DFT results

HfFe3 (P63/mmc)
functional: r2SCAN meta-GGA
net spin moment: 1.52 μB/atom

Hg2CdSeS2 (Cmc21)
functional: r²SCAN+rVV10
bulk modulus B: 59 GPa

Sr4Dy4AgCu2AuTe6Se6 (Pm)
functional: r²SCAN+rVV10
remark: 4f levels left out
computed bandgap energy: 0.72 eV

CaCoGe (P4/nmm), double counting: fixed, bands: r2scan, kelvin: 600, wavelength: 5000
functional: r²SCAN+DMFT at 600 K with a fixed double counting
paramagnetic gap from the DMFT optics calculation: 0.0 eV
reflectivity at 5000 nm (DMFT): 86 %
DMFT absorption coefficient at 5000 nm: 26.7 per μm
∫σ_DMFT(ω)dω/∫σ_band(ω)dω for ħω below 0.5 eV: 89 %
share of incident solar energy absorbed by a flat surface in DMFT: 52 %
DMFT-calculated visible light transmission (VLT) through a 10 nm metal layer: 40 %

Na5Al(PO4)2F2 (P-3)
functional: an optimally tuned hybrid
computed bandgap energy: 9.36 eV

Lu3ZrN4 (Pm-3m)
functional: r2SCAN meta-GGA
net spin moment: 0.00 μB/atom

TaON (Pca21)
functional: r2SCAN meta-GGA
atomic volume: 11.6 Å³/atom
expt.: TaON (P21/c): volume = 10.76 Å³/atom (diffraction)

Te3S (P3121), temperature: 600, bands: hse06, carriers: electrons, doping: 19
functional: r²SCAN's bands fitted to HSE06's (with spin-orbit coupling)
input bandgap (HSE06+SOC): 0.99 eV